Calculations on monoclinic strontium nitride Sr3N2 (C2/m, #12) (+1.5% uniaxial strain along [100]) with HSE06 yield a calculated band gap Eg of 1.45 eV. Calculations on monoclinic C4H4As8 (P21/c, #14) with PBEsol yield a hole effective mass (harmonic mean over directions) of 0.788 m0. Calculations on monoclinic lutetium aluminum niobium oxide Lu2AlNbO7 (Cm, #8) with vdW-DF-cx (remark: doubtful) yield a hole effective mass (harmonic mean over directions) of 3.304 m0. With r2SCAN, we obtain for rhombohedral Ge3Si4C3 (R3m, #160) (at 4.5 GPa) a (V − V0)/V0 of -3.578 %. With r2SCAN, we obtain for tetragonal intermetallic PdAgGa2 (P4/mmm, #123) (remark: doubtful: the k-mesh, or the interpolation on it, may be too coarse) a cell parameter a of 3.126 Å and a c-axis lattice parameter of 6.428 Å. Calculations on rhombohedral ordered Hg0.25Cd0.75Se0.5Te0.5 (R3m, #160) (-3% biaxial strain in the (10-10) plane) with HSE06 yield a cell parameter a of 4.569 Å, a c-axis lattice parameter of 42.73 Å, a ρ_calc of 6.332 g/cm^3, a mean nearest-neighbor separation of 2.684 Å, a shortest Te–X distance (X in the first shell) of 2.769 Å and a distance from tellurium to the furthest atom in its first coordination sphere of 2.807 Å. Calculations on CdHgS2 (Pmc21) with MACE-MPA-0 (machine-learned potential) yield a V/N of 26.7 Å³/atom. Calculations on Ca3GeO5 (P-43m) (on the lattice of Sr3GeO5) with r2SCAN (remark: doubtful) yield a hole effective mass (harmonic mean over directions) of 2.616 m0. With vdW-DF3-opt2, we obtain for tetragonal La2Cr2CSi2 (I4/mmm, #139) (at 2 GPa) a calculated band gap Eg of 0.00 eV. Calculations on InGaS3 (Cmc21) (+1.2% biaxial strain in the (010) plane) with PBEsol+D3 yield a hole effective mass (harmonic mean over directions) of 0.777 m0. Calculations on rhombohedral thallium rhodium selenide TlRhSe2 (R-3m, #166) with LDA yield a frequency of the lowest Γ-point optical mode (negative values denote imaginary frequencies) of 40.50 cm⁻¹. Calculations on tetragonal UPO (P4/nmm, #129) with BEEF-vdW yield a V/N of 15.2 Å³/atom. With EAM (force field), we obtain for Ti5Cu6Al (Immm) (+0.8% biaxial strain in the (010) plane) (remark: doubtful: it relaxed to a cell whose proportions differ from the given one's by over 8%) an energy difference ΔE with respect to the unstrained lattice of 0.091 meV/atom and an average in-plane stress (tensile positive) of 0.137 GPa. With SevenNet-0 (machine-learned potential), we obtain for Bi2LaAlO6 (P4/mmm) (remark: without LO-TO splitting) a maximum zone-center phonon frequency (no LO-TO splitting) of 753 cm⁻¹. With r2SCAN, we obtain for trigonal CGe13Si2 (P3m1, #156) (+2% biaxial strain in the (0001) plane) an εzz (z normal to the (0001) plane) of -0.535 %. With r2SCAN, we obtain for monoclinic K7Ag5Sb4O16 (P2, #3) a formation energy of -1.36 eV per atom. With rev-vdW-DF2, we obtain for hexagonal AsSb (P63mc, #186) a V/N of 32.2 Å³/atom. In experiments on AsSb (R-3m), the volume is 25.35 Å³/atom (diffraction). With r²SCAN+rVV10, we obtain for orthorhombic Cl (Pbca, #61) (at 4 GPa) an electron effective mass m* of 0.94 m0. Calculations on orthorhombic titanium ruthenium germanide Ti3Ru4Ge4 (Immm, #71) with PBEsol yield an electronic DOS in a window of about ±0.4 eV centered on the Fermi energy of 0.819 states/eV per atom. Calculations on Sn4GeS4Se6 (P3m1) with MACE-MPA-0+D3(BJ) (machine-learned potential) yield a V/N of 23.7 Å³/atom. With rMS-RPBEl, we obtain for hexagonal manganese iridium phosphide MnIrP (P-62m, #189) a calculated band gap Eg of 0.00 eV. With PBEsol, we obtain for trigonal CaZrSeO6 (P312, #149) (+0.8% biaxial strain in the (11-20) plane) a calculated band gap Eg of 1.96 eV. With SCAN, we obtain for MgPbSSe (P-6m2) (+0.8% biaxial strain in the (0001) plane) an energy difference ΔE with respect to the unstrained lattice of 1.030 meV/atom and an average in-plane stress (tensile positive) of 0.908 GPa. Calculations on tetragonal ordered Mg0.5Cd0.5Zn2Rh4Ge (I4/mmm, #139) with PBEsol+DMFT yield a largest persistent d-electron local moment in the paramagnet of 0.048 Bohr magnetons, a highest instantaneous on-site magnetic moment of the d electrons of 1.093 Bohr magnetons and a ratio of the quasiparticle effective mass to the band mass of 1.133.